First-principles data

Formula & Space group & Case & Functional & Remark & Result & experiment \\
\hline
Si8CGe7 & Amm2 & -2% uniaxial strain along [100] & PET-MAD-S 1.6 (machine-learned potential) & - & mean atomic volume 19.4 Å^3/atom & - \\
Pb3C2Ge & #119 & - & PET-MAD-S 1.6 (machine-learned potential) & - & bulk modulus B 63 GPa & - \\
AlIn2AsSb2 & #156 & +1% (0001) biaxial strain & LDA & - & lowest zone-center optical phonon frequency (negative if imaginary) 36.10 1/cm & - \\
gamma-trisilicon tetranitride & #227 & +1.6% (110) biaxial strain, out-of-plane dimension fixed & r2SCAN+D3(BJ) & - & CBM effective mass 0.38 mₑ & Si3N4 (amorphous): electron mass = 0.5 m_e (film, approximate value) \\
Y2GeSiO7 & #8 & +1.5% (010) biaxial strain & HSE06@PBE & - & calculated band gap 6.03 eV & - \\
La2GeBr2 & - & sheet, +0.8% biaxial strain in its plane & PBEsol & - & ionization potential (IP) 4.68 eV & - \\
ordered Mg0.5Zn0.5S0.5Se0.5 & #156 & lattice parameters set to CdZnSSe values & LDA & - & calculated band gap 1.39 eV & - \\
NbTiSr2O6 & #87 & uniaxial strain ε = +2% along [100] & MACE-MPA-0 (machine-learned potential) & - & elastic strain energy 3.255 meV per atom; axial stress under uniaxial loading (tensile positive) 4.010 GPa & - \\
Hf2BiLiO6 & #123 & lattice parameters set to LiBiTi2O6 values & PBE & - & mean nearest-neighbour (NN) spacing 2.089 Å; average distance from the Hf site to its 6 nearest neighbors 1.957 Å & - \\
SnZnPAs & #24 & - & HSE06@PBE & - & calculated lowest direct bandgap 0.827 eV & - \\
WS2 & - & sheet & PBE & - & ionization potential (IP) 5.63 eV & - \\
W & Im-3m & - & GFN1-xTB (tight binding) & - & arithmetic mean of the Voigt and Reuss shear moduli 145.0 GPa; Hill-averaged Young's modulus 372.2 GPa; elastic tensor component C11 434.2 GPa; elastic tensor component C12 211.5 GPa; elastic tensor component C44 173.1 GPa; Poisson's ratio (Voigt–Reuss–Hill average) 0.283 & shear modulus = 161 GPa (approximate value), Young's modulus = 407 GPa (bcc, 293 K), C11 = 522.4 GPa (bcc, 298 K), C12 = 203 GPa (bcc, single crystal), C44 = 160 GPa (bcc), Poisson's ratio = 0.28 (bcc) \\
IrNiLiO4 & #1 & - & r2SCAN & - & largest local spin magnetic moment μ_spin 1.670 Bohr magnetons & - \\
TaN (tantalum mononitride) & #109 & +2% (001) biaxial strain, out-of-plane dimension fixed & GLLB-SC & - & orientationally averaged effective hole mass (harmonic average) 0.231 mₑ & - \\
ordered GaTe0.5Se0.5 & - & two-dimensional (2D) nanosheet & PBE & - & length of lattice vector a 3.980 Å; mean nearest-neighbour (NN) spacing 2.537 Å; separation of the outermost nuclei along the surface normal 4.912 Å; shortest Se–X distance (X in the first shell) 2.549 Å; longest Se–neighbour distance in the first coordination sphere 2.549 Å & - \\
ordered Sn3Mg0.5Zn0.5O4 & - & two-dimensional (2D) nanosheet, isotropic in-plane strain of +4% & PBEsol & - & CBM effective mass 0.46 mₑ & - \\
In2PAs & P-4m2 & - & MACE-MPA-0 (machine-learned potential) & - & mean atomic volume 28.1 Å^3/atom & - \\
Sb2OS2 (antimony oxysulfide) & - & two-dimensional (2D) nanosheet, uniaxial strain of +4.8% in the sheet plane, transverse to the shortest primitive vector & r2SCAN & - & E_vac − E_CBM 3.27 eV & - \\
ordered Ga0.5Al1.5O3 & #155 & - & PBEsol & - & relative energy vs. R3 ordering 6.807 meV per atom & - \\
KTaO3 (potassium tantalum oxide) & #221 & +1.6% (001) biaxial strain & PBE0@PBE & - & calculated lowest direct bandgap 5.110 eV & unstrained KTaO3 (Pm-3m): smallest direct gap = 4.15 eV (295 K, spectroscopic ellipsometry) \\
ordered Zn2Ge0.5Si0.5O4 & #82 & - & mBJ & - & CBM effective mass 0.41 mₑ & - \\
La2RuVO6 & P4/mmm & - & MACE-MPA-0 (machine-learned potential) & without LO-TO splitting & ω_max(Γ) 639 1/cm & - \\
Al3NPAs & #156 & +2% (0001) biaxial strain & PBEsol & - & elastic strain energy 7.651 meV per atom; mean in-plane normal stress in the tension-positive convention 3.485 GPa & - \\
Al2CuAg & #8 & uniaxial strain ε = +1.6% along [001] & r2SCAN & - & density of electronic states g(E) within roughly 0.2 eV on either side of the Fermi level 0.310 states/eV per atom; mean Fermi velocity ⟨vF⟩ 10.08 10⁵ m/s & - \\